MgIn2Se4 (P-42m), As substituting for Se, 1 in 16 by DFT (LDA) → calculated largest energy gap near the Fermi level 0.274 eV, calculated HOMO-LUMO gap 0.274 eV
HfGeSiN4 (Cm) by r2SCANh → calculated largest energy gap near the Fermi level 3.092 eV, calculated HOMO-LUMO gap 3.092 eV
stannite CuZn₂InS₄ by hybrid DFT (HSE06) → calculated largest energy gap near the Fermi level 2.056 eV, calculated HOMO-LUMO gap 2.056 eV
triclinic Ge₈SSe₂Te₅ (P1), Bi on the Te site (site 1 of 5), 1 of 10 replaced by mBEEF (remark: doubtful: the cells may differ in a second way, such as a distortion that only some of them made, so their differences needn't come from the stated change) → calculated largest energy gap near the Fermi level 0.356 eV
triclinic MgMo₃S₄ (P1̄), Se on the S site (site 3 of 4), 1 of 16 replaced by r2SCAN+SOC → calculated largest energy gap near the Fermi level 1.329 eV, calculated HOMO-LUMO gap 1.329 eV
wurtzite beryllium oxide (P6₃mc), P on the O site, 1 of 36 replaced by hybrid DFT (HSE06) → calculated largest energy gap near the Fermi level 5.265 eV, calculated HOMO-LUMO gap 0.000 eV, total magnetic moment per cell 1 μB, highest spin moment of any atom 0.346 μB [experiment: undoped BeO (P63mc): band gap = 10.5 eV]
Cs2UBr6 (Fm-3m), Ta substituting for U, 1 in 4 by hybrid DFT (HSE06) (remark: doubtful) → calculated largest energy gap near the Fermi level 1.484 eV
tetragonal In₅AlSb₆ (P4̄m2) by r2SCANh+SOC → calculated largest energy gap near the Fermi level 0.473 eV, calculated HOMO-LUMO gap 0.473 eV
rhombohedral RaMoF₆ (R3̄m), Cl on the F site, 1 of 18 replaced by DFT (PBEsol) (remark: doubtful: the cells may differ in a second way, such as a distortion that only some of them made, so their differences needn't come from the stated change) → calculated largest energy gap near the Fermi level 2.490 eV, calculated HOMO-LUMO gap 0.021 eV
tetragonal ZnInAlTe₄ (I4̄), Pb on the Al site, 1 of 5 replaced by DFT (LDA) → calculated largest energy gap near the Fermi level 0.392 eV, calculated HOMO-LUMO gap 0.073 eV
orthorhombic SnGeN₂ (Ima2), Bi on the Sn site, 1 of 8 replaced by hybrid DFT (HSE06) (remark: doubtful) → calculated largest energy gap near the Fermi level 0.851 eV, total magnetic moment per cell 0.000 μB, highest spin moment of any atom 0.000 μB
KMnCl3 (P21/m), neutral K vacancy, 30-atom cell by HISS (remark: not the ground state) → calculated largest energy gap near the Fermi level 4.313 eV, calculated HOMO-LUMO gap 0.432 eV, total magnetic moment per cell 29 μB, highest spin moment of any atom 4.513 μB
triclinic Al₅SiAs₂Sb₄ (P1), closely spaced impurity pair by r2SCAN+rVV10 → calculated largest energy gap near the Fermi level 0.281 eV, calculated HOMO-LUMO gap 0.000 eV
rhombohedral Cd₃Sn₃WO₁₂ (R3), neutral O-site vacancy (site 1 of 4), 38-atom simulation cell by DFT (PBEsol) → calculated largest energy gap near the Fermi level 1.329 eV, calculated HOMO-LUMO gap 1.329 eV
orthorhombic HgZnS₂ (Pna2₁), P on the S site (site 1 of 2), 1 of 16 replaced by hybrid DFT (HSE06) (remark: doubtful: the run may have ended in a false, metastable or unconverged electronic or spin state) → calculated largest energy gap near the Fermi level 1.521 eV
monoclinic lithium indium tungstate (LiInW₂O₈) (C2/c), neutral O-site vacancy (site 2 of 4), 48-atom simulation cell by DFT (r2SCAN) → calculated largest energy gap near the Fermi level 2.136 eV, calculated HOMO-LUMO gap 2.136 eV
CuPN2 (I-42d), Re substituting for P, 1 in 10 by hybrid DFT (HSE06) → calculated largest energy gap near the Fermi level 1.387 eV, calculated HOMO-LUMO gap 1.387 eV
orthorhombic tantalum dioxyfluoride (TaO₂F) (Ima2), vanadium on the Ta site, 1 of 8 replaced by hybrid DFT (HSE06) → calculated largest energy gap near the Fermi level 3.514 eV, calculated HOMO-LUMO gap 3.514 eV [experiment: undoped TaO2F (Pm-3m): optical gap = 4.1 eV (powder, diffuse reflectance)]
KCd2F5 (Immm), O substituting for F (3-fold site), 1 in 20 by DFT (r2SCAN) → calculated largest energy gap near the Fermi level 1.907 eV, calculated HOMO-LUMO gap 1.552 eV
rhombohedral Na₂PbCdCl₆ (R3) by HISS → calculated largest energy gap near the Fermi level 4.999 eV, calculated HOMO-LUMO gap 4.999 eV
orthorhombic Cd₂HgZnTe₄ (Pmm2), Se on the Te site (next to 2 Cd, 1 Hg and 1 Zn), 1 of 16 replaced by hybrid DFT (HSE06) → calculated largest energy gap near the Fermi level 1.177 eV, calculated HOMO-LUMO gap 1.177 eV
rhombohedral Sb₂Se₂Te (R3m), As on the Sb site (next to 3 Se and 3 Te), 1 of 14 replaced by HSE06+D3(BJ) → calculated largest energy gap near the Fermi level 0.528 eV, calculated HOMO-LUMO gap 0.528 eV
tetragonal strontium titanate by vdW-DF → calculated largest energy gap near the Fermi level 1.929 eV, calculated HOMO-LUMO gap 1.929 eV [experiment: band gap = 3.25 eV (perovskite, single crystal, 8 K, time-gated photoluminescence)]
chalcopyrite silver aluminum sulfide (I4̄2d), Sn on the S site, doped with 5% tin by TASK → calculated largest energy gap near the Fermi level 1.514 eV, calculated HOMO-LUMO gap 0.677 eV [experiment: undoped AgAlS2 (chalcopyrite, I-42d): band gap = 3.13 eV]
BaSiP2O8 (C2/m) by hybrid DFT (HSE06) → calculated largest energy gap near the Fermi level 7.378 eV, calculated HOMO-LUMO gap 7.378 eV
rhombohedral Ba₂LaTaO₆ (R3̄) by DFT (LDA) → calculated largest energy gap near the Fermi level 3.648 eV, calculated HOMO-LUMO gap 3.648 eV
rhombohedral Zn₃Al₂Se₆ (R3) by hybrid DFT (HSE06) → calculated largest energy gap near the Fermi level 2.841 eV, calculated HOMO-LUMO gap 2.841 eV
Ruddlesden-Popper strontium orthotitanate by DFT (LDA) → calculated largest energy gap near the Fermi level 1.916 eV, calculated HOMO-LUMO gap 1.916 eV [experiment: band gap = 3.25 eV (powder, photoelectrochemical photocurrent spectrum)]
chalcopyrite MgSiAs2 (I-42d), Au substituting for Si, 1 in 8 by r2SCAN+rVV10 → calculated largest energy gap near the Fermi level 1.085 eV, calculated HOMO-LUMO gap 0.000 eV [experiment: undoped MgSiAs2 (I-42d): band gap = 1.83 eV]
Y3ScIn4N8 (Cm), neutral O interstitial, 32-atom cell by r2SCANh → calculated largest energy gap near the Fermi level 2.240 eV, calculated HOMO-LUMO gap 2.240 eV
InSbSe₃, neutral Sb-site vacancy in a sheet, 20-atom simulation cell by hybrid DFT (HSE06) → calculated largest energy gap near the Fermi level 0.443 eV, calculated HOMO-LUMO gap 0.000 eV
rhombohedral Y₇FeI₁₂ (R3̄), Ti on the Y site (6-fold site), 1 of 14 replaced by r2SCAN0 → calculated largest energy gap near the Fermi level 1.070 eV, calculated HOMO-LUMO gap 1.070 eV, total magnetic moment per cell 1 μB, highest spin moment of any atom 2.186 μB